GeSb4Te4 (P-3m1), substitutional bismuth impurity at the antimony site (Bi(Sb)) (6-fold site), 1 in every 16 substituted / GGA-PBE / lattice parameter a 4.339 Å / c 17.60 Å / average of the 6 shortest interatomic distances from the doping site 3.165 Å / change in cell volume per atom 0.536 %
ZnScInO4 (R3m), substitutional aluminum impurity at the indium site (Al(In)), 1 in every 4 substituted / GGA-PBEsol / energy of substitution -2.40 eV
Ti2WZrC4 (R-3m) / PET-OMat-S (machine-learned potential) / Hill shear modulus 179.0 GPa / Hill-averaged Young's modulus 437.2 GPa / second-order elastic constant C11 496.9 GPa / second-order elastic constant C12 139.9 GPa / second-order elastic constant C13 153.5 GPa / second-order elastic constant C33 464.8 GPa
Mo2Zr (I4_1/amd), substitutional niobium impurity at the zirconium site (Nb(Zr)), -0.8% biaxial strain in the (001) plane, 1/8 doping / r²SCAN / energy of substitution 0.51 eV
ZnCuSe2 (R3m), substitutional indium impurity at the copper site (In(Cu)), 1 in every 7 substituted / WC / density of states N(E) averaged over approximately EF ± 0.4 eV 0.433 states/eV per atom
Pd2Ag3LiH4 (Amm2) / GGA-PBE / density of states N(E) averaged over approximately EF ± 0.2 eV 0.133 states/eV per atom
Ta2ZrC3(100) slab (P2_1/m), 5.5 Å thin film / GGA-PBEsol / density of states N(E) averaged over approximately EF ± 0.2 eV 0.491 states/eV per atom
Ge5C3 (Cm), (010) surface, 6.7 Å film / PET-OMat-S (machine-learned potential) / surface energy σ 0.21 J/m^2
hexagonal tungsten carbide(11-20) slab, 5.8 Å thin film / GGA-PBE / surface energy σ 3.77 J/m^2; vs observed: WC (P-6m2): mean surface energy = 2.8 J/m²
AlIn5N6 (P3m1), neutral indium vacancy (V(In)) (site 3 of 5), 36 atoms per supercell / GGA-PBEsol / total magnetization of the cell 2.963 μ_B / highest spin moment of any atom 0.477 μ_B
Nb4S5Te3 (Cm) / r2SCAN+D3(BJ) (remark: doubtful: it includes the strain energy of another functional's geometry) / formation energy from the elements -0.99 eV atom⁻¹
wurtzite indium antimonide(11-20) slab, 9.4 Å thin film / PW91 / ionization energy 4.67 eV; vs observed: InSb (F-43m): ionisation energy = 4.8 eV (sum of gap and electron affinity)
hexagonal iron germanide(10-10) slab (P6/mmm), 15.8 Å thin film / GGA-PBE / calculated electronic band gap 0.00 eV; vs observed: bulk FeGe (hexagonal kagome (CoSn type), P6/mmm): band gap = 0 eV (metallic, no gap)
rammelsbergite (nickel diarsenide), (001) face, 8.8 Å thin film / GGA-PBE / density of states N(E) averaged over approximately EF ± 0.2 eV 0.491 states/eV per atom
Sc7La (P-6m2) / vdW-DF-C09 (remark: doubtful: it includes the strain energy of another functional's geometry) / formation energy from the elements 0.06 eV atom⁻¹
Ga2Tl2SeTe2S (Pm) / PET-OMAD-S (machine-learned potential) / V/N 27.1 Å3/atom